Simulation summary

CsRbH2Cl4 [I422] by HSE06 => volume per atom 29 Å³ per atom
Sm2SbO2 [I4/mmm] by MACE-MPA-0 (machine-learned potential) => volume per atom 21 Å³ per atom
Ca2YLu3O8 [Cm] by MACE-MPA-0 (machine-learned potential) => volume per atom 14 Å³ per atom
HfZr2TiO8 [Imm2] by r2SCAN => volume per atom 12 Å³ per atom
ScRhCoSi2 [I-4m2] by PBEsol => volume per atom 14 Å³ per atom
Ge2Te3S [C2] by MACE-MPA-0 (machine-learned potential) (remark: doubtful: it relaxed to a cell whose proportions differ from the given one's by over 8%) => volume per atom 33 Å³ per atom
Mg3H4Si2O9 [P31m] by SevenNet-l3i5+D3(BJ) (machine-learned potential) => volume per atom 10 Å³ per atom [measured: volume = 9.95 Å³/atom (293 K, diffraction)]
Fe2Ir2Mn2AlGa [P-4m2] by OFR2 => volume per atom 13 Å³ per atom
YLuH2O2S2 [Pm] by r2SCAN => volume per atom 15 Å³ per atom
Ta2NiS4 [P-3m1] by LDA (remark: doubtful) => volume per atom 16 Å³ per atom
Ta2Al [I4/mcm] by PBEsol => volume per atom 17 Å³ per atom
VPd [P4/nmm] by PBEsol => volume per atom 14 Å³ per atom
Nb5W4Mo [P4/mmm] by PET-OMAD-S (machine-learned potential) => volume per atom 16 Å³ per atom
La2Ni3PtGe4 [P-4m2] by r2SCAN => volume per atom 18 Å³ per atom
BaCaCu2Si2 [P-3m1] by SevenNet-l3i5 (machine-learned potential) => volume per atom 23 Å³ per atom
Pb5STe2Se2 [Imm2] by GFN1-xTB (tight binding) => volume per atom 27 Å³ per atom
Rb2ZrBr6 [Fm-3m] by LDA => volume per atom 30 Å³ per atom
Ti2V3Cu [R-3m] by HSE06 => volume per atom 14 Å³ per atom
PbSn4S5 [I4] by MACE-MPA-0 (machine-learned potential) => volume per atom 26 Å³ per atom
HfSTe [P2/m] by r2SCAN+D3(BJ) => volume per atom 27 Å³ per atom
Sr2NH [R-3m] by r2SCAN+rVV10 => volume per atom 19 Å³ per atom
Mg2YAg [Imm2] by SevenNet-0 (machine-learned potential) => volume per atom 23 Å³ per atom
CsCl-type CaPd [Pm-3m] by r2SCAN => volume per atom 22 Å³ per atom
Rb3SF [Pm-3m] by PET-MAD-S 1.6+D3(BJ) (machine-learned potential) => volume per atom 29 Å³ per atom